Computed values

Formula, Space group, System, Method, Result, measured
cubic CsCdCl3, "Pm-3m, No. 221", -, DFT (PBEsol), volume 28.1 Å³ per atom, volume = 28.12 Å³/atom (diffraction)
MgS2, Pa-3, +2% biaxial strain in the (001) plane, PET-OMAD-S (machine-learned potential), average lattice thermal conductivity at room temperature 8.302 W m⁻¹ K⁻¹; isotropic average of the lattice thermal conductivity tensor at room temperature in the absence of isotopic disorder 8.454 W m⁻¹ K⁻¹, -
B7AlN4P4, P3m1, -, PET-OMat-S (machine-learned potential), c44 78.41 GPa; ν_VRH 0.273; longitudinal wave velocity of the polycrystalline aggregate 10.43 km s⁻¹; aggregate shear-wave velocity VS 5.832 km s⁻¹; Debye temperature from elastic constants 913.2 K, -
Ca2 Cu1 Ga1 Rh1, "Imm2, No. 44", under 0.5 GPa pressure, hybrid DFT (HSE06), lowest zone-center optical phonon frequency (negative if imaginary) 104.5 1/cm, -
Co1 Ni2 Pt6 Zn3, "C2/m, No. 12", lattice fixed to that of Mg3Pt6CoNi2, HSE03, calculated band gap Eg 0.00 eV, -
Ag1 Ti3, "Pm-3n, No. 223", -, PET-MAD-S 1.6 (machine-learned potential), volume 16.7 Å³ per atom, Ag1 Ti3 (P4/mmm): volume = 17.31 Å³/atom (diffraction)
C3 Ge1 Nb1 W1, "P3m1, No. 156", -, DFT (PBEsol), formation energy from the elements 0.44 eV per atom, -
ilmenite-type MnNiO3, R-3, -, ωB97X, net magnetic moment μ 0.20 Bohr magnetons per atom, saturation moment per atom = 0.152 μB (0 K)